Simulation summary

r²SCAN+rVV10 run on LiCl in P63mc finished: average volume per atom = 20.1 A^3/atom [measured: LiCl (Fm-3m): volume = 17.00 Å³/atom (diffraction)]
r²SCAN+rVV10 run on lanthanum tantalate (LaTaO4) in P2/c finished: average volume per atom = 13.7 A^3/atom [measured: LaTaO4 (Cmc21): volume = 13.63 Å³/atom (diffraction)]
r²SCAN run on Ni8Pd3As4 in Fm-3m finished: average volume per atom = 12.4 A^3/atom
GGA-PBEsol run on Zr2Ir in I4/mcm finished: average volume per atom = 19.7 A^3/atom
r²SCAN run on Zr12Sn3VO32 in I-42m finished: average volume per atom = 11.2 A^3/atom
r²SCANh run on Sr20Au7ScO32 in I-42m finished: average volume per atom = 15.0 A^3/atom
r²SCANh run on Zn35MoO36 in P3m1 finished: average volume per atom = 11.9 A^3/atom
GGA-PBEsol run on Co2PtTe6 in P-31m finished: average volume per atom = 22.6 A^3/atom
PBE0 run on Ba17Ca9CrO27 in Cm finished: average volume per atom = 18.2 A^3/atom
r²SCAN run on Ba7In3O2 in I4/mmm finished: average volume per atom = 36.2 A^3/atom
r²SCAN+rVV10 run on KTlSnSe5 in I4/mcm finished: average volume per atom = 27.5 A^3/atom
r²SCAN run on ScHf3Si4 in Pm finished: average volume per atom = 17.1 A^3/atom